Computed values

At the DFT-PBEsol level, CuAlF6 [P-3] (-0.8% biaxial strain in the (0001) plane) (remark: doubtful) shows a maximum spin magnetic moment on a single atom of 0.953 μ_B, an E_strain of 0.624 meV atom⁻¹ and a mean biaxial stress (tension positive) of -0.471 GPa.
According to PET-OMat-S (machine-learned potential), HfNbLiCuSn4 [Pmm2] has a ΔE_f of -0.16 eV per atom.
According to PET-OMAD-S+D3(BJ) (machine-learned potential), AgCuZnSiS4 [I-4] (remark: without LO-TO splitting) has a maximum zone-center phonon frequency (no LO-TO splitting) of 507 cm^-1.
According to MS2, SrCd3Ga2 intermetallic [#191] (at the lattice parameters of SrAg3Ga2) has a N(E) within ~0.2 eV of E_F of 0.280 states/eV per atom.
At the DFT (r2SCAN) level, the cadmium mercury oxide Cd2HgO3 [#12] shows a ΔE_f of -0.92 eV per atom.
According to DFT-PBEsol, CrNi2Al3 [P4/mmm] (+2% biaxial strain in the (001) plane, other dimensions held) (remark: not the ground state) has a net magnetic moment μ of 0.00 μB/atom.
According to DFT (r2SCAN), ordered Ta1.5Nb0.5O5 [#8] (at a pressure of 8 GPa) (remark: doubtful: the cell's symmetry or starting geometry may have kept it from a lower structure) has a conduction-band effective mass of 1.26 m₀.
At the DFT (r2SCAN) level, Ba2Sr2Zn intermetallic [#139] (+2.25% strain applied along the [100] axis) shows a calculated electronic band gap of 0.00 eV.
At the r2SCAN+SOC level, Hf3Bi2Sb [Cmcm] shows a N(E) within ~0.4 eV of E_F of 0.475 states/eV per atom.
According to SOGGA11, YScTi4Co2 intermetallic [#6] (at a pressure of 10 GPa) has a calculated electronic band gap of 0.00 eV.
At the PET-MAD-S 1.6+D3(BJ) (machine-learned potential) level, BaNaTeF [#129] shows a bulk modulus B_0 of 33 GPa.
According to DFT (LDA), BaSnCl4 [P4/mmm] has a ΔE_f of -2.23 eV per atom.
At the HSE12 level, the potassium lithium ytterbium sulfide K2LiYb3S6 [#12] shows a volume per atom of 24.4 Å³/atom.
At the DFT (r2SCAN) level, SnPb2K2Rb2Si [#38] shows a volume per atom of 41.7 Å³/atom.
According to vdW-DF-C09, the calcium arsenide CaAs [#189] (-0.5% strain applied along the [0001] axis) has a N(E) within ~0.4 eV of E_F of 0.116 states/eV per atom.
At the DFT-PBEsol level, Ta2Rh2GaAl intermetallic [#187] shows a volume per atom of 14.9 Å³/atom.
At the DFT (r2SCAN) level, RuRhCo intermetallic [#25] shows a ΔE_f of 0.09 eV per atom.
According to DFT (r2SCAN), PdPbSe2O6 [#15] has a volume per atom of 16.1 Å³/atom.
At the DFT-PBEsol level, Mg7S2Se2Te3 [#160] shows a conduction-band effective mass of 0.21 m₀.
According to DFT (r2SCAN), ordered Sn2.5Si1.5Pb [#44] (-0.5% biaxial strain parallel to (001)) has a N(E) within ~0.2 eV of E_F of 0.147 states/eV per atom.
At the MVS level, La2GeCl2 [#166] shows a calculated electronic band gap of 0.80 eV.
According to DD-r2SCANH, the lithium hafnium cobalt germanide LiHfCoGe [#216] (at the lattice parameters of LiHfIrGe) has a calculated electronic band gap of 1.43 eV.
At the Tersoff (force field) level, 4H-germanium [#194] shows a lowest q = 0 optical phonon frequency ν_opt (minus sign if imaginary) of 75.35 cm^-1.
At the hybrid DFT (HSE06) level, A15 PtNb3 [#223] (-1% biaxial strain parallel to (110)) shows a calculated electronic band gap of 0.00 eV. Experimentally, unstrained PtNb3 (A15, Pm-3n) has a band gap of 0 eV (a metal, no gap).
According to HSE12, monoclinic Cu2SiS3 [Cc] (+1.5% biaxial strain in the (001) plane) has a conduction-band effective mass of 0.27 m₀.
At the MACE-MPA-0 (machine-learned potential) level, PdPtFe6 intermetallic [#187] shows a lowest q = 0 optical phonon frequency ν_opt (minus sign if imaginary) of 74.66 cm^-1.
At the DFT-PBEsol level, TiAgGa intermetallic [#194] (+0.5% biaxial strain parallel to (0001)) shows a N(E) within ~0.2 eV of E_F of 0.885 states/eV per atom and a mean biaxial stress (tension positive) of 1.348 GPa.
According to DFT-PBEsol, Sc2IrCo intermetallic [#141] has a net magnetic moment μ of 0.05 μB/atom.
At the DFT-PBEsol level, CsCoCl3 (cesium cobalt trichloride) [#194] (+0.75% biaxial strain parallel to (0001)) shows a N(E) within ~0.2 eV of E_F of 0.877 states/eV per atom, a spin polarization P close to the Fermi level of -97.70 %, a maximum spin magnetic moment on a single atom of 2.434 μ_B, an E_strain of 0.221 meV atom⁻¹ and a mean biaxial stress (tension positive) of 0.286 GPa. Measurements on unstrained CsCoCl3 (P63/mmc) find an ordered moment of 3.11 μB (single crystal, for Co, neutron diffraction).
According to hybrid DFT (HSE06), Pt2NiAgCo8 intermetallic [#10] has a net magnetic moment μ of 1.51 μB/atom.
According to DFT (r2SCAN), Al3N2As [#36] (+0.75% biaxial strain parallel to (001)) (remark: doubtful) has an orientationally averaged effective hole mass (harmonic average) of 1.029 m₀.
According to PET-OMAD-S (machine-learned potential), BaZnGa2 intermetallic [#63] has a Hill-averaged shear modulus G_H of 19.20 GPa, a polycrystalline Young's modulus (Hill) of 49.89 GPa, a ν (Hill average) of 0.300, a polycrystalline P-wave velocity of 3.322 km/s, an aggregate shear-wave velocity V_S of 1.777 km/s and a Debye characteristic temperature from elastic data of 206.7 K.